Simulation summary

Q: What does DFT (PBEsol) give for the (010) surface of MgSb2 (space group P21/m) (8.1 Å film)?
A: The mean nearest-neighbour (NN) spacing is 2.844 Å, the film thickness (nucleus to nucleus) is 6.441 Å and the separation of the closest pair of atoms is 2.832 Å.

Task: estimate the DFT (PBE) result for CGeSi₁₄ (space group P4̄m2, no. 115).
Answer: calculated widest gap in the density of states around EF 0.265 eV and calculated electronic gap between occupied and empty levels 0.265 eV

Task: estimate the DFT (PBEsol) result for In₅GaAs₂P₄ (space group P1, no. 1).
Answer: average distance between In and its 4 nearest neighbours 2.574 Å

Task: estimate the HSE03 result for the (11-20) surface of MgZn3O4 (space group R-3m) (6.1 Å film).
Answer: calculated energy band gap 1.74 eV
In experiments on MgZn3O4 (alloy, P63mc), the band gap is 3.83 eV (film, optical absorption).